Calculated properties

Crystal; Space group; Case; experiment; Functional; Remark; Result
platinum ditelluride; P-3m1, trigonal; S_{Te}, 1 of 18 replaced; -; PBEsol+SOC; -; density of states within about 0.4 eV of the Fermi level 0.413 states/eV per atom
ZnNi2Se4; I41/amd; Ga substituting for Zn, 1 in 4; -; DFT (r2SCAN); -; density of states within about 0.4 eV of the Fermi level 0.614 states/eV per atom
Mo4W2Ta3; P-3m1, trigonal; -; -; r²SCAN+SOC; -; density of states within about 0.4 eV of the Fermi level 0.472 states/eV per atom
Sn4Pt4Ba3; I-43m, cubic; -; -; hybrid DFT (HSE06); -; "density of states within about 0.4 eV of the Fermi level 0.525 states/eV per atom; shear modulus (Hill average) 10.45 GPa; Young's modulus (Hill average) 29.94 GPa; elastic constant C11 115.2 GPa; elastic constant C12 52.36 GPa; elastic constant C44 3.90 GPa"
Ag3La5; P4/mmm, tetragonal; Hf_{La} (next to 8 Ag and 6 La), 1 of 20 replaced; -; DFT (PBEsol); -; density of states within about 0.4 eV of the Fermi level 1.158 states/eV per atom
Fe4LaSr3O12; Im-3m, cubic; -; -; BEEF-vdW; -; "density of states within about 0.4 eV of the Fermi level 0.318 states/eV per atom; largest spin moment on one atom 2.883 μB"
alpha-molybdenum digermanide; -; -; -; DFT (PBEsol); -; density of states within about 0.4 eV of the Fermi level 0.157 states/eV per atom
Al3TiHf12; P4/mmm, tetragonal; Cd_{Al} (site 1 of 2), 1 of 6 replaced; -; DFT (PBEsol); -; density of states within about 0.4 eV of the Fermi level 0.964 states/eV per atom
B2 PdMn; -; Re_{Mn}, 1 of 16 replaced; -; optB88-vdW; -; "density of states within about 0.4 eV of the Fermi level 0.725 states/eV per atom; spin polarisation near the Fermi level -0.05 %; largest spin moment on one atom 3.879 μB"
SnIrSc; P4/nmm, tetragonal; Ti_{Sc}, 1 of 8 replaced; -; DFT (PBEsol); doubtful: the average over energy may be far from the value at the Fermi level itself, and can even change the other way; density of states within about 0.4 eV of the Fermi level 0.448 states/eV per atom
In2Ag3Au2; C2/m, monoclinic; Pd_{Ag} (next to 5 Ag, 4 Au and 3 In), 1 of 12 replaced; -; DFT (r2SCAN); -; density of states within about 0.4 eV of the Fermi level 0.261 states/eV per atom
AgY4La; P4/mmm, tetragonal; Cu_{Ag}, 1 of 4 replaced; -; DFT (PBEsol); -; density of states within about 0.4 eV of the Fermi level 1.400 states/eV per atom
GaCrMg14; P-6m2, hexagonal; -; -; optB88-vdW; -; "density of states within about 0.4 eV of the Fermi level 0.394 states/eV per atom; spin polarisation near the Fermi level -9.60 %; largest spin moment on one atom 4.039 μB"
Pt3RhZr2Si4; P-4m2, tetragonal; Sc_{Zr}, 1 of 8 replaced; -; r²SCAN+SOC; -; density of states within about 0.4 eV of the Fermi level 0.242 states/eV per atom
PdRh5Se8; I-4m2, tetragonal; -; -; DFT (PBEsol); -; density of states within about 0.4 eV of the Fermi level 0.530 states/eV per atom
NiRu2Nb; P4/mmm, tetragonal; vanadium replacing Nb, 1 of 8 replaced; -; r²SCAN+SOC; -; density of states within about 0.4 eV of the Fermi level 0.776 states/eV per atom
Yb2Au2Pb; P4/mbm; As substituting for Pb, 1 in 6; -; DFT (PBEsol); doubtful: the average over energy may be far from the value at the Fermi level itself, and can even change the other way; density of states within about 0.4 eV of the Fermi level 4.883 states/eV per atom
Si8C5Ge3; Cm, monoclinic; P_{Ge} (site 1 of 3), 1 of 6 replaced; -; rev-vdW-DF2; -; density of states within about 0.4 eV of the Fermi level 0.137 states/eV per atom
AuNi4Sc; F-43m, cubic; -; -; HISS; -; density of states within about 0.4 eV of the Fermi level 0.458 states/eV per atom
AuZrGe2; P4/mmm, tetragonal; V_{Zr}^{×}, 32-site supercell; -; DFT (PBEsol); -; density of states within about 0.4 eV of the Fermi level 0.484 states/eV per atom
TiZr2Se3Te3; P3m1, trigonal; -; -; DFT-LDA; doubtful; density of states within about 0.4 eV of the Fermi level 0.331 states/eV per atom
ordered Sn0.5Ge0.125Si0.375; R3m, rhombohedral; -; -; DFT (PBEsol); doubtful: the average over energy may be far from the value at the Fermi level itself, and can even change the other way; density of states within about 0.4 eV of the Fermi level 0.218 states/eV per atom
AgTeF6; P-31c, trigonal; Bi_{Te}, 1 of 4 replaced; -; MS0; -; density of states within about 0.4 eV of the Fermi level 0.182 states/eV per atom
Fe3Ge; Pm-3m, cubic; -; ordered moment 2.2 μB (for Fe, magnetization and Mossbauer spectroscopy); optB86b-vdW; -; "density of states within about 0.4 eV of the Fermi level 0.957 states/eV per atom; largest spin moment on one atom 2.187 μB"
Ti6CoSe2; P31m; neutral Co-on-Ti antisite (12-fold site), 27-atom cell; -; DFT (r2SCAN); -; density of states within about 0.4 eV of the Fermi level 0.754 states/eV per atom
ordered Hf0.25Zr0.75P; P3m1, trigonal; V_{P}^{×} (site 3 of 4), 32-site supercell; -; DFT (r2SCAN); -; density of states within about 0.4 eV of the Fermi level 0.398 states/eV per atom
In2BiSe3S; C2/m; -; -; DFT (PBEsol); -; density of states within about 0.4 eV of the Fermi level 0.253 states/eV per atom
Ru2NiAl2; I4mm; neutral Al vacancy (8-fold site), 25-atom cell; -; HSEsol; -; density of states within about 0.4 eV of the Fermi level 0.704 states/eV per atom
Mo4W3; I4/mmm, tetragonal; -; -; SCAN+rVV10; -; density of states within about 0.4 eV of the Fermi level 0.520 states/eV per atom
HfRu2FeC; P4/mmm; -; -; AM05; -; density of states within about 0.4 eV of the Fermi level 0.538 states/eV per atom
Pt9Y2Sb; P4/mmm, tetragonal; -; -; TM; -; density of states within about 0.4 eV of the Fermi level 0.507 states/eV per atom
Ca2IrAgC; P4/mmm; Pt substituting for Ag, 1 in 6; -; DFT (r2SCAN); -; density of states within about 0.4 eV of the Fermi level 0.330 states/eV per atom